DFT results

intermetallic TiPtNiZn (F222, #22); HSE06; average volume per atom 13.5 Å³/atom
intermetallic NbPd2Al (P4/mmm, #123), under 6 GPa pressure; r2SCAN; density of states within about 0.2 eV of the Fermi energy 0.549 states/eV per atom; average Fermi velocity 5.003 10⁵ m/s
A15 AlV3; mBEEF (remark: doubtful); magnetic moment per atom 0.47 μB/atom
ordered CuGaS0.5Te1.5 (C2, #5); r2SCAN; calculated smallest direct gap 0.770 eV
lead cadmium iodide (Pb2CdI6) (P-31m, #162); LDA (remark: without LO-TO splitting); highest Γ-point phonon frequency 128 cm^-1
intermetallic Ca2Co3Cu (R-3m, #166); PBEsol; elastic stiffness c13 51.81 GPa; elastic stiffness c33 156.1 GPa; elastic stiffness c44 41.44 GPa; highest spin magnetic moment among all atomic sites 1.294 Bohr magnetons; ν_VRH 0.294; polycrystalline longitudinal elastic wave velocity v_l 5.145 km/s
intermetallic Fe2Co (I4/mmm, #139), under 12 GPa pressure; r2SCAN+rVV10; calculated bandgap energy 0.00 eV
Al3N2P (P3m1, #156); SevenNet-l3i5 (machine-learned potential); average volume per atom 13.2 Å³/atom
rock salt CTi, +1% uniaxial deformation along [110]; PBEsol; density of states within about 0.2 eV of the Fermi energy 0.151 states/eV per atom; average Fermi velocity 5.522 10⁵ m/s; energy difference ΔE with respect to the unstrained lattice 1.246 meV atom⁻¹; uniaxial normal stress (compression negative) 4.235 GPa
sodium cadmium aluminum selenide (NaCd2AlSe4) (I-4, #82), under 2 GPa pressure; r2SCAN; lattice constant a 5.901 angstrom; length of lattice vector c 12.22 angstrom; crystal density 4.610 g/cm³; ⟨d_NN⟩ 2.485 angstrom; mean Na-site bond distance (CN = 4) 2.709 angstrom
rock-salt YN (Fm-3m), -3% uniaxial strain along [001]; r2SCAN; calculated smallest direct gap 0.830 eV [observed: unstrained YN (Fm-3m): smallest direct gap 1.45 eV (powder, optical absorption edge)]
platinum nickel silicide (PtNi2Si3) (P4/mmm, #123); HSE06; average volume per atom 12.0 Å³/atom
CdPb2SSe2 (Imm2, #44); vdW-DF; formation energy per atom -0.69 eV per atom
Zn5S2Se2Te (R3m), -1.5% biaxial strain in the (10-10) plane; HSE06; calculated smallest direct gap 1.230 eV; energy difference ΔE with respect to the unstrained lattice 3.790 meV atom⁻¹; average in-plane normal stress (+ tensile, − compressive) -1.784 GPa
O6Sr2TeZn (C2/m, #12); SevenNet-0 (machine-learned potential); average volume per atom 13.1 Å³/atom
titanium niobium molybdenum silicide (TiNbMoSi) (P4mm, #99); MS0; formation energy per atom -0.32 eV per atom